We ran PBEsol on D03 AlCu$_3$ and found that its theoretical bandgap energy is 0.00 eV.

We ran PBEsol on triclinic In$_3$ZnAsTe$_4$ (P1, No. 1) and found that its theoretical bandgap energy is 0.62 eV.

When tetragonal FePt$_2$Ni (P4/mmm, No. 123) is calculated with AM05, the net magnetization is 1.19 Bohr magnetons per atom.

When monoclinic ZnHgMgSSe$_2$ (Cc, No. 9) is calculated with GW (G0W0 from r2SCAN), the theoretical bandgap energy is 2.03 eV.

We ran HSE06 on cubic Cu$_3$Ti (Pm$\bar{3}$m, No. 221) (on the lattice of TiPd3) (remark: doubtful) and found that its softest optical mode frequency at q = 0 (negative if unstable) is 86.13 cm^-1.

We ran PBEsol on tetragonal AlCu$_2$BaS$_4$ (I$\bar{4}$2m, No. 121) and found that its ΔE$_f$ is -0.98 eV/atom.

We ran HSE06+BSE on monoclinic Y$_2$SrF$_8$ (C2/m, No. 12) (-0.5% uniaxial strain along [001]) and found that its lowest direct exciton binding energy is 1.693 eV, its lowest optically allowed excitonic transition energy is 7.794 eV and its n at 589 nm including e–h interaction is 1.635.

We ran HISS on tetragonal CuTaTi (P4/nmm, No. 129) (at 3 GPa) and found that its volume is 15.3 Å3/atom.

When hexagonal Ga$_3$NiCu$_2$Zr$_3$ (P$\bar{6}$2m, No. 189) is calculated with r2SCAN, the volume is 15.9 Å3/atom.

We ran HISS on trigonal Ag$_2$CaBaP$_2$ (P$\bar{3}$m1, No. 164) and found that its theoretical bandgap energy is 0.77 eV.

We ran r2SCAN on trigonal SnHgSe (P3m1, No. 156) (remark: without LO-TO splitting) and found that its ω$_{max}$(Γ) is 154 cm^-1.

We ran LDA on rhombohedral NbRbO$_3$ (R3m, No. 160) and found that its volume is 12.9 Å3/atom. In the lab, NbRbO3 (P-1) shows a volume of 17.27 Å³/atom (diffraction).